DFT results

## trigonal KAgBr2 (No. 164), at 1 gigapascals
PBEsol results
theoretical band-gap energy: 2.17 eV

## monoclinic Zr2TiN3 (No. 12)
PET-MAD-S 1.6 (machine-learned potential) results
relative energy vs. P21/m ordering: -5.068 meV/atom

## WPI, 2D form
HSE06 results
remark: doubtful: this k-mesh is coarse for a metal
workfunction: 4.87 eV

## cubic Sr2MnMoO6 (No. 225), at 4.5 gigapascals
PBE results
remark: doubtful
a-axis length: 7.754 Å
calculated density: 6.013 g/cm^3
mean NN distance: 2.085 Å
⟨d_NN⟩ (Mn site, 6-fold coordination): 1.916 Å
expt.: Sr2MnMoO6 ((NH4)3FeF6 type, Fm-3m) at ambient pressure: density 5.516 g/cm³ (X-ray density); Sr2MnMoO6 (rock-salt-ordered double perovskite, Fm-3m) at ambient pressure: a = 8.006 Å

## LaLuO3 (P3m1), +0.75% uniaxial strain along [11-20]
HSE06@PBE results
remark: doubtful: the k-points may have missed a band edge, or a crossing of bands
theoretical E_g^dir: 6.405 eV
expt.: unstrained LaLuO3 (perovskite, Pnma): optical gap 5.6 eV

## orthorhombic PdMn2O4 (No. 55)
r2SCAN results
magnetic moment: 0.00 μ_B/atom

## trigonal indium(III) hydride (InH3) (No. 164), at 12 gigapascals
LDA results
theoretical band-gap energy: 0.00 eV

## tetragonal CdSn3O4 (No. 99)
SevenNet-0 (machine-learned potential) results
remark: doubtful: it includes the strain energy of another functional's geometry
E_form: -1.21 eV/atom

## orthorhombic Ge2Si (No. 63)
PBE results
average volume per atom: 22.7 Å3/atom

## wurtzite lithium chloride
PBE results
relative energy (rocksalt phase = 0): -24.30 meV/atom

## trigonal Mo2S3Se (No. 156), -0.5% axial strain in the [11-20] direction
PBE+D3(BJ) results
remark: without LO-TO splitting
maximum zone-center phonon frequency (no LO-TO splitting): 462 cm^-1

## rhombohedral barium metatitanate (No. 160), +1% equibiaxial strain in (0001)
WC results
average volume per atom: 13.0 Å3/atom
expt.: unstrained BaTiO3 (R3m): volume 12.84 Å³/atom (diffraction)

## tetragonal Na2MnNiO4 (No. 119)
PET-OMat-S (machine-learned potential) results
average volume per atom: 10.6 Å3/atom

## orthorhombic Ca2TiSnO6 (No. 25), at 4 gigapascals
PBE results
remark: doubtful
electron effective mass: 1.13 mₑ

## tetragonal Sr2SnRuO6 (No. 87)
PBE results
density of states within about 0.2 eV of the Fermi energy: 0.495 states/eV per atom
spin polarization ratio near the Fermi energy: -99.94 %
maximum atom-resolved spin moment: 1.066 μB

## SrTiO3 (P63/mmc)
PBEsol results
average volume per atom: 12.2 Å3/atom
expt.: SrTiO3 (Pm-3m): volume 11.91 Å³/atom (diffraction)